DFT results

When Sc2Co3Ga [R-3m, No. 166] is calculated with PET-OMat-S (machine-learned potential) (remark: without LO-TO splitting), the highest optical phonon frequency at Γ is 334 1/cm.
We ran PET-OMat-S (machine-learned potential) on TiTa3Si2 [Fmm2, No. 42] (+0.5% biaxial strain in the (001) plane) (remark: without LO-TO splitting) and found that its highest optical phonon frequency at Γ is 413 1/cm.
We ran r2SCAN on In2Ge2ScGaS6 [C2, No. 5] (remark: without LO-TO splitting) and found that its highest optical phonon frequency at Γ is 287 1/cm.
When BaCoPtP2 [I-4m2, No. 119] is calculated with SevenNet-l3i5 (machine-learned potential) (remark: without LO-TO splitting), the highest optical phonon frequency at Γ is 319 1/cm.
We ran HSE06 on MgRuGa [Pmmm, No. 47] (remark: without LO-TO splitting) and found that its highest optical phonon frequency at Γ is 313 1/cm.
We ran PBEsol on ordered Zr0.5Hf0.5GeSb [P4mm, No. 99] (remark: without LO-TO splitting) and found that its highest optical phonon frequency at Γ is 219 1/cm.
We ran HSE06 on ordered LiMgAl0.5Ga0.5O3 [C2, No. 5] (remark: without LO-TO splitting) and found that its highest optical phonon frequency at Γ is 635 1/cm.
When Ti3Ni2Au3 [P-62m, No. 189] is calculated with PBEsol (remark: without LO-TO splitting), the highest optical phonon frequency at Γ is 250 1/cm.
When LaNiGa3 [I-4m2, No. 119] is calculated with r2SCAN (remark: without LO-TO splitting), the highest optical phonon frequency at Γ is 232 1/cm.
When Ca3SiO [Imma] (-3.6% uniaxial strain along [010]) is calculated with PBEsol (remark: without LO-TO splitting), the highest optical phonon frequency at Γ is 459 1/cm.
When Ni2Ge (dinickel germanide) [P6_3/mmc, No. 194] (+1% biaxial strain in the (11-20) plane, other dimensions held) is calculated with PBEsol (remark: without LO-TO splitting), the highest optical phonon frequency at Γ is 291 1/cm.
When LaAg2GeSi [I4mm, No. 107] (+2.4% biaxial strain in the (001) plane) is calculated with SevenNet-0 (machine-learned potential) (remark: without LO-TO splitting), the highest optical phonon frequency at Γ is 322 1/cm.
We ran r2SCAN+D3(BJ) on Sc2CF2 [R-3m, No. 166] (+2.25% biaxial strain in the (0001) plane) (remark: without LO-TO splitting) and found that its highest optical phonon frequency at Γ is 656 1/cm.
When NbPO5 [P4/nmm] (+1.6% biaxial strain in the (100) plane) is calculated with r2SCAN (remark: without LO-TO splitting), the highest optical phonon frequency at Γ is 1161 1/cm.
When CuC4N2H4Cl2 [C2/m, No. 12] (at 6 GPa) is calculated with rVV10 (remark: without LO-TO splitting), the highest optical phonon frequency at Γ is 3176 1/cm.
We ran PET-MAD-S 1.6 (machine-learned potential) on TaAu [Cmme, No. 67] (remark: doubtful: it relaxed to a cell whose proportions differ from the given one's by over 8%; without LO-TO splitting) and found that its highest optical phonon frequency at Γ is 172 1/cm.
When NaAgTiF6 [P312] is calculated with HSE06 (remark: without LO-TO splitting), the highest optical phonon frequency at Γ is 593 1/cm.
We ran PET-MAD-S 1.6 (machine-learned potential) on CaZn2Si [R-3m] (remark: without LO-TO splitting) and found that its highest optical phonon frequency at Γ is 298 1/cm.
We ran HSE06 on NaAgHgSiTe4 [I-4, No. 82] (remark: without LO-TO splitting) and found that its highest optical phonon frequency at Γ is 356 1/cm.
When emplectite CuBiS2 is calculated with PBEsol (remark: without LO-TO splitting), the highest optical phonon frequency at Γ is 324 1/cm.
We ran PBEsol on AlBAs2 [P-4m2] (remark: without LO-TO splitting) and found that its highest optical phonon frequency at Γ is 623 1/cm.
When Hf10PbSi [C2/m, No. 12] is calculated with r2SCAN (remark: without LO-TO splitting), the highest optical phonon frequency at Γ is 226 1/cm.
We ran PBEsol on BaMgAl [I4/mmm, No. 139] (remark: without LO-TO splitting) and found that its highest optical phonon frequency at Γ is 293 1/cm.
We ran GFN1-xTB (tight binding) on Si3Ge2Sn [I-4m2, No. 119] (remark: without LO-TO splitting) and found that its highest optical phonon frequency at Γ is 418 1/cm.
When Sc4Ti2MgZnN2 [I4/mmm] is calculated with PBEsol (remark: without LO-TO splitting), the highest optical phonon frequency at Γ is 546 1/cm.
We ran r2SCAN on ordered In0.5Ga0.5As0.25P0.75 [R3m, No. 160] (remark: without LO-TO splitting) and found that its highest optical phonon frequency at Γ is 469 1/cm.
We ran PBEsol on TiCoSi [P4/nmm] (at 5 GPa) (remark: without LO-TO splitting) and found that its highest optical phonon frequency at Γ is 447 1/cm.
We ran r2SCAN+D3(BJ) on BeTe [R-3m] (remark: without LO-TO splitting) and found that its highest optical phonon frequency at Γ is 476 1/cm. Measurements on BeTe (F-43m) find a highest zone-centre phonon of 461 cm⁻¹ (film, Raman scattering).
We ran r2SCAN on ordered CuAlSe0.5S0.5Te [C2, No. 5] (remark: without LO-TO splitting) and found that its highest optical phonon frequency at Γ is 383 1/cm.
When NaICl2 [C2/c, No. 15] (+2% biaxial strain in the (001) plane, other dimensions held) is calculated with PBEsol (remark: without LO-TO splitting), the highest optical phonon frequency at Γ is 257 1/cm.
We ran SevenNet-0 (machine-learned potential) on CoSi (cobalt monosilicide) [Pnma, No. 62] (-0.5% uniaxial strain along [010]) (remark: without LO-TO splitting) and found that its highest optical phonon frequency at Γ is 401 1/cm. Experimentally, unstrained CoSi (B20 cubic, P213) has a highest zone-centre phonon of 423.4 cm⁻¹ (single crystal, 40 K, inelastic neutron scattering).
When Ta2CrIr [P4/mmm, No. 123] (-1.2% biaxial strain in the (001) plane) is calculated with HSE06 (remark: without LO-TO splitting), the highest optical phonon frequency at Γ is 299 1/cm.